Computed values

When cubic BaF2 (Fm-3m) is calculated with revPBE, the bulk modulus K is 47 GPa. In experiments on BaF2 (Fm-3m), the bulk modulus is 58.1 GPa (adiabatic).
We ran RPBE on B1 potassium fluoride and found that its elastic tensor component C<sub>33</sub> is 43.3 GPa, its elastic tensor component C<sub>44</sub> is 13.2 GPa and its elastic tensor component C<sub>66</sub> is 13.2 GPa. Experimentally, KF (Fm-3m) has a C44 of 12.52 GPa (single crystal, 300 K).
We ran r²SCAN+rVV10 on brownmillerite-type Sr<sub>2</sub>Co<sub>2</sub>O<sub>5</sub> (#46) and found that its atomic volume is 13 Å³ per atom. Measurements on Sr2Co2O5 (Ima2) find a volume of 13.36 Å³/atom (diffraction).
When nickel orthotellurate (Ni<sub>3</sub>TeO<sub>6</sub>) (#146) (at the r2SCAN+U geometry) is calculated with PBE0, the calculated smallest direct band-gap energy E<sub>g</sub>,dir is 4.19 eV. When it is measured, the optical gap is 2.6 eV (roughly, the onset of strong interband transitions, at 4.2 and 300 K, from optical transmittance, on a single crystal).
We ran revPBE on rock-salt NaF (Fm-3m) (remark: without LO-TO splitting) and found that its highest optical phonon frequency at Γ is 199 cm^-1. Experimentally, NaF (Fm-3m) has a highest zone-centre phonon of 250.5 cm⁻¹.
We ran r²SCANh on CsCl-type cesium bromide (r2SCAN+rVV10 optimized structure) and found that its calculated E<sub>g</sub> is 6.0 eV. In experiments on it, the band gap is 7.3 eV (CsCl type, mostly low-temperature values).
When double perovskite barium magnesium tungstate (#225) is calculated with r²SCAN, the E<sub>f</sub> is -3.0 eV per atom.
When rhombohedral lanthanum aluminate is calculated with revPBE+D3, the bulk modulus K is 186 GPa. Experimentally, it has a bulk modulus of 195.8 GPa (average of Carpenter et al.'s measured elastic constants).
When PdSn2 (I41/acd) is calculated with MS2, the lattice constant a is 6.545 Å and the cell parameter along the c axis is 24.592 Å. Experimentally, PdSn2 (I41/acd) has a = 6.492, c = 24.363 Å (tetragonal, powder XRD).
When orthorhombic yttrium barium copper oxide is calculated with LAK (remark: in its own antiferromagnetic order), the net magnetic moment μ is 0.0 μB/atom.
When Cu3SbSe4 (I-42m) is calculated with RPBE, the elastic tensor component C<sub>33</sub> is 66.7 GPa, the elastic tensor component C<sub>44</sub> is 26.3 GPa and the elastic tensor component C<sub>66</sub> is 24.8 GPa.
When B3 beryllium telluride (using the r²SCAN-relaxed structure) is calculated with r²SCAN0, the calculated E<sub>g</sub> is 3.5 eV. In the lab, it shows a band gap of 2.8 eV.
When eulytite-type bismuth germanate (using the r²SCAN-relaxed structure) is calculated with HISS, the calculated smallest direct band-gap energy E<sub>g</sub>,dir is 5.65 eV. In experiments on Bi4Ge3O12 (I-43d), the band gap is 4.1 eV (eulytite, 298 K, approximate).
We ran RPBE on rhombohedral antimony triiodide (#148) (remark: it relaxed far from the starting structure) and found that its atomic volume is 77 Å³ per atom. When it is measured, the volume is 42.20 Å³/atom (diffraction).
When Cr<sub>23</sub>C<sub>6</sub> (#225) is calculated with optB86b-vdW, the lattice constant a is 10.489 Å. In experiments on it, a = 10.66 Å (face-centred cubic).
When L12 FePd<sub>3</sub> is calculated with vdW-DF2, the net magnetic moment μ is 1.1 μB/atom. As measured, FePd3 (Pm-3m) has a saturation moment per atom of 1.1 μB (Cu3Au type, atomically ordered, low temperature).
When thallium selenoiodide (Tl<sub>6</sub>SeI<sub>4</sub>) (#128) is calculated with revTPSS, the calculated smallest direct band-gap energy E<sub>g</sub>,dir is 1.54 eV. When it is measured, the band gap is 1.86 eV (tetragonal, direct).
We ran HSEsol on Sr(NO3)2 (Pa-3) and found that its atomic volume is 13 Å³ per atom. Measurements on Sr(NO3)2 (Pa-3) find a volume of 13.09 Å³/atom (diffraction).
When antimony telluroiodide (SbTeI) (#12) is calculated with BLYP (remark: it relaxed far from the starting structure), the calculated smallest direct band-gap energy E<sub>g</sub>,dir is 1.23 eV.
When rhombohedral perovskite praseodymium aluminate is calculated with GGA-PBE, the E<sub>f</sub> is -3.2 eV per atom.
We ran HSE06+D3 on cubic silicon nitride and found that its calculated E<sub>g</sub> is 4.9 eV. Experimentally, it has a band gap of 5.05 eV (γ, spinel, direct).
We ran GGA-PBE on Nb<sub>2</sub>CAs MAX phase (#194) (remark: without LO-TO splitting) and found that its highest optical phonon frequency at Γ is 601 cm^-1.
We ran RPA on rock-salt yttrium nitride (#225) (using the r²SCAN-relaxed structure) and found that its E<sub>f</sub> is -1.9 eV per atom. Measurements on it find a formation enthalpy of -71 kcal/mol, or -1.54 eV/atom (298 K).
When B1 gadolinium nitride is calculated with B3LYP, the calculated E<sub>g</sub> is 0.6 eV. In experiments on GdN (Fm-3m), the band gap is 0.95 eV (film, 95 nm, optical absorption).